| Formula | Symmetry | System | Theory | Result | experimental value |
|---|---|---|---|---|---|
| HfSi5N8 | R-3m | - | PET-OMat-S (machine-learned potential) | arithmetic mean of the Voigt and Reuss shear moduli 192.8 GPa; E_Hill 459.5 GPa; elastic tensor component C11 555.8 GPa; elastic tensor component C12 114.5 GPa; elastic tensor component C13 105.3 GPa; elastic tensor component C33 477.0 GPa | - |
| B1 BaO | - | - | PET-OMAD-S (machine-learned potential) | arithmetic mean of the Voigt and Reuss shear moduli 38.11 GPa; E_Hill 97.32 GPa; elastic tensor component C11 132.6 GPa; elastic tensor component C12 42.67 GPa; elastic tensor component C44 34.13 GPa | shear modulus 36.7 GPa, C11 125.7 GPa (single crystal, 293 K, ultrasonic), C12 49 GPa, C44 35.5 GPa (single crystal, 293 K, ultrasonic) |
| CsRb3I2Br2 | I4/mmm | - | SevenNet-0 (machine-learned potential) | arithmetic mean of the Voigt and Reuss shear moduli 2.81 GPa; E_Hill 7.79 GPa; elastic tensor component C11 24.88 GPa; elastic tensor component C12 4.92 GPa; elastic tensor component C13 4.62 GPa; elastic tensor component C33 25.02 GPa | - |
| Al3N2P | P3m1 | - | PET-OMat-S (machine-learned potential) | arithmetic mean of the Voigt and Reuss shear moduli 74.63 GPa; E_Hill 187.7 GPa; elastic tensor component C11 211.5 GPa; elastic tensor component C12 68.66 GPa; elastic tensor component C13 87.10 GPa; elastic tensor component C33 262.4 GPa | - |
| NaAuCl2 | P4/mmm | - | WC | arithmetic mean of the Voigt and Reuss shear moduli 6.91 GPa; E_Hill 19.83 GPa; elastic tensor component C11 58.86 GPa; elastic tensor component C12 54.53 GPa; elastic tensor component C13 36.22 GPa; elastic tensor component C33 83.25 GPa | - |
| HgMg3S3Se | P3m1 | - | MACE-MPA-0 (machine-learned potential) | arithmetic mean of the Voigt and Reuss shear moduli 16.80 GPa; E_Hill 45.43 GPa; elastic tensor component C11 75.56 GPa; elastic tensor component C12 43.36 GPa; elastic tensor component C13 35.85 GPa; elastic tensor component C33 80.48 GPa | - |
| Sr3PbF8 | Cmmm | - | PET-MAD-S 1.6 (machine-learned potential) | arithmetic mean of the Voigt and Reuss shear moduli 33.25 GPa; E_Hill 86.79 GPa; Hill-averaged Poisson ratio 0.305; longitudinal wave speed cL in a polycrystal 4.767 km s⁻¹; speed of sound (shear waves, polycrystal) 2.524 km s⁻¹; Debye temperature from elastic constants 330.0 K | - |
| Fe4MnNi2 | R-3m | - | PET-OMat-S (machine-learned potential) | arithmetic mean of the Voigt and Reuss shear moduli 48.24 GPa; E_Hill 130.7 GPa; elastic tensor component C11 261.0 GPa; elastic tensor component C12 113.1 GPa; elastic tensor component C13 74.45 GPa; elastic tensor component C33 300.4 GPa | - |
| CoCuSi2As2 | R3m | - | SevenNet-l3i5 (machine-learned potential) | arithmetic mean of the Voigt and Reuss shear moduli 23.50 GPa; E_Hill 66.58 GPa; elastic tensor component C11 197.4 GPa; elastic tensor component C12 125.8 GPa; elastic tensor component C13 108.2 GPa; elastic tensor component C33 146.1 GPa | - |
| Ru2TaSn | Fm-3m | using the Ru2FeSn cell parameters | MACE-MPA-0 (machine-learned potential) | arithmetic mean of the Voigt and Reuss shear moduli 48.61 GPa; E_Hill 137.6 GPa; elastic tensor component C11 274.0 GPa; elastic tensor component C12 271.1 GPa; elastic tensor component C44 155.2 GPa; Hill-averaged Poisson ratio 0.416 | - |
| HfTi2N3 | Immm | - | PET-OMat-S (machine-learned potential) | arithmetic mean of the Voigt and Reuss shear moduli 144.8 GPa; E_Hill 365.4 GPa; Hill-averaged Poisson ratio 0.262; longitudinal wave speed cL in a polycrystal 7.302 km s⁻¹; speed of sound (shear waves, polycrystal) 4.149 km s⁻¹; Debye temperature from elastic constants 629.1 K | - |
| cassiterite (SnO2) | - | - | r²SCAN | arithmetic mean of the Voigt and Reuss shear moduli 100.8 GPa; E_Hill 260.5 GPa; elastic tensor component C11 260.4 GPa; elastic tensor component C12 174.8 GPa; elastic tensor component C13 151.0 GPa | shear modulus 101.8 GPa (cassiterite (rutile structure), 298 K, isotropic average), Young's modulus 262 GPa (single crystal, Voigt-Reuss-Hill average of ultrasonic elastic constants), C11 261.7 GPa (cassiterite (rutile structure), 298 K), C12 177.2 GPa (single crystal), C13 155.5 GPa (cassiterite (rutile structure), 298 K) |